With WC, we obtain for Cu3Au-type TiPt$_{3}$ an avg. Fermi velocity v$_{F}$ of 2.779 10⁵ m/s.
Calculations on B1 N3 Sc1 Y1 in #44 with r2SCAN meta-GGA yield a formation energy of -0.98 eV/atom.
With r2SCAN meta-GGA, we obtain for Ge1 I3 Tl1 in #160 (uniaxial strain ε = -0.8% along [0001]) a mean ε$_{trans}$ of 0.090 %.
Calculations on Na1 Se2 Yb1 in #166 (uniaxial strain ε = -3% along [1$\bar{1}$00]) with DFT (PBE) yield a mean ε$_{trans}$ of 0.767 %.
Calculations on Ga1 Nb3 in #221 with DFT-LDA (remark: doubtful: it includes the strain energy of another functional's geometry) yield a formation energy of -0.15 eV/atom.
With DFT (PBE), we obtain for Ge2 N4 Si1 in #11 (shear strain of +4.5% between the [001] and [010] directions) an electron band mass of 0.33 m₀.
Calculations on Ca1 In1 P2 Rb1 in #115 ((001) biaxial strain, ε = -1.2%) with MACE-MPA-0 (machine-learned potential) (remark: without LO-TO splitting) yield a highest-frequency Γ mode without LO–TO splitting of 277 cm^-1.
With DFT (PBE), we obtain for B1 Lu1 Mn3 Ni1 in #191 a cell volume per atom of 13.0 A^3/atom.
Calculations on Sc2GaAlO6 in P-6m2 (+0.8% uniaxial strain along [0001]) with HSE06 hybrid DFT yield a calculated E$_{g}$ of 4.97 eV.
Calculations on ordered Ga$_{0.5}$In$_{0.5}$Bi in #156 with PET-MAD-S 1.6 (machine-learned potential) yield a cell volume per atom of 35.3 A^3/atom.
Calculations on Cu2ZnSnS4 in I-42m (+0.8% uniaxial strain along [001]) with DFT (PBEsol) yield a cell volume per atom of 19.5 A^3/atom. In experiments on unstrained Cu2ZnSnS4 (I-4), the volume is 20.02 Å³/atom (293 K, diffraction).
Calculations on Eu1 S1 Se1 Tl1 in #160 with MACE-MPA-0 (machine-learned potential) yield an elastic stiffness constant C$_{44}$ of 16.73 GPa, a Poisson's ratio (Voigt–Reuss–Hill average) of 0.306, a polycrystalline longitudinal sound velocity of 2.699 km/s, a transverse wave speed c$_{T}$ in a polycrystalline solid of 1.427 km/s and an elastic-constant Debye temperature T$_{D}$ of 154.1 K.
Calculations on V3Sb2Se3 in P-62m (-1.2% uniaxial strain along [0001]) with DFT-LDA yield a calculated E$_{g}$ of 0.00 eV.
With r2SCAN meta-GGA, we obtain for Cu1 In1 Se2 in #115 ((001) biaxial strain, ε = +1%) a relative change in the (001) interplanar spacing of -1.336 %.
With GFN1-xTB (tight binding), we obtain for Mo4SSe7 in P3m1 (-2.4% biaxial strain in the (0001) plane) (remark: doubtful: it relaxed to a cell whose proportions differ from the given one's by over 8%) a total energy per atom referenced to zero strain of 11.68 meV atom⁻¹ and a mean in-plane normal stress in the tension-positive convention of -4.059 GPa.
Calculations on Hf1 O4 Si1 in #65 with PBEsol0 yield a calculated E$_{g}$ of 4.15 eV. When Hf1 O4 Si1 (amorphous) is measured, the band gap is 6.0 eV.
Calculations on cubic CsMnF$_{3}$ in #221 with r2SCAN meta-GGA (remark: not the ground state) yield a Poisson's ratio (Voigt–Reuss–Hill average) of 0.294, a polycrystalline longitudinal sound velocity of 4.838 km/s, a transverse wave speed c$_{T}$ in a polycrystalline solid of 2.615 km/s and an elastic-constant Debye temperature T$_{D}$ of 343.7 K.
With PET-OMat-S (machine-learned potential), we obtain for ordered GaP$_{0.2}$As$_{0.8}$ in #82 a formation energy of -0.35 eV/atom.
With DFT-LDA, we obtain for an ultrathin sheet of Br1 Ni1 S1 (uniaxial ε = +1.5% along the shortest lattice translation) a work function Φ of 5.54 eV.
Calculations on C2 Ta1 V1 in #166 with WC yield a formation energy of -0.62 eV/atom.
With PET-OMat-S+D3(BJ) (machine-learned potential), we obtain for Al1 I4 Li1 in #109 a bulk modulus K of 11 GPa.
Calculations on CuAu-ordered GaP$_{0.5}$As$_{0.5}$ ((001) biaxial strain, ε = -2%) with HSE06@PBE yield a calculated E$_{g}$ of 1.64 eV. Measurements on unstrained GaP0.5As0.5 (alloy, F-43m) find a band gap of 2.0 eV (300 K).
Calculations on Al2 As3 Ga1 in #119 ((110) biaxial strain, ε = +1%) with HSE06@PBE yield a calculated E$_{g}$ of 1.91 eV.
With HSE06@PBE, we obtain for layered LiNbO$_{2}$ ((11$\bar{2}$0) biaxial strain, ε = +0.5%) a calculated E$_{g}$ of 2.37 eV.
Calculations on an ultrathin sheet of As5 Bi1 Se2 Te7 (in the unit cell of BiSb$_{5}$Se$_{2}$Te$_{7}$) with HSE06 hybrid DFT yield an ionization potential of 5.65 eV.
Calculations on ordered Mg$_{0.5}$Cd$_{0.5}$C$_{6}$ in #191 with DFT (PBEsol) yield a formation energy of 0.16 eV/atom.
Calculations on BeO in F-43m with DFT (PBE) yield an a of 3.829 Å, a density ρ of 2.960 g/cm^3, a mean nearest-neighbor separation of 1.658 Å, a shortest O nearest-neighbour distance of 1.658 Å and a distance from O to its farthest first-shell neighbor of 1.658 Å. As measured, BeO (α, P63mc) has a density of 3.01 g/cm³.
Calculations on ordered Cd$_{0.2}$Zn$_{0.8}$S in #119 with Stillinger-Weber (force field) yield an elastic stiffness constant C$_{44}$ of 25.31 GPa.
With PET-OMAD-S (machine-learned potential), we obtain for Se1 Te2 Zn3 in #156 an elastic stiffness constant C$_{44}$ of 21.48 GPa, a Poisson's ratio (Voigt–Reuss–Hill average) of 0.298, a polycrystalline longitudinal sound velocity of 3.911 km/s, a transverse wave speed c$_{T}$ in a polycrystalline solid of 2.098 km/s and an elastic-constant Debye temperature T$_{D}$ of 235.1 K.
With PET-MAD-S 1.6 (machine-learned potential), we obtain for GaB3P4 in P-43m a Voigt–Reuss–Hill shear modulus of 111.5 GPa, a Young's modulus (Voigt–Reuss–Hill average) of 264.7 GPa, an elastic stiffness constant C$_{11}$ of 255.8 GPa, an elastic stiffness constant C$_{12}$ of 83.51 GPa, an elastic stiffness constant C$_{44}$ of 132.5 GPa and a Poisson's ratio (Voigt–Reuss–Hill average) of 0.187.
With DFT (PBEsol), we obtain for CaCu5-type LaCo5 in P6/mmm a cell volume per atom of 13.9 A^3/atom. Measurements on it find a volume of 14.96 Å³/atom (diffraction).
Calculations on ZrNiGe2 in Pmn21 (+1% biaxial strain in the (010) plane) with DFT (PBEsol) yield a DOS within ~0.2 eV of E$_{F}$ of 0.401 states/eV per atom, a total energy per atom referenced to zero strain of 1.961 meV atom⁻¹ and a mean in-plane normal stress in the tension-positive convention of 2.061 GPa.